Na3NpO4(OH)2·2H2O (P21/c): theory against experiment

Volume
- calculated, DFT-r2SCAN: 10.48 Å³/atom
- measured: 10.60 Å³/atom (100 K, diffraction)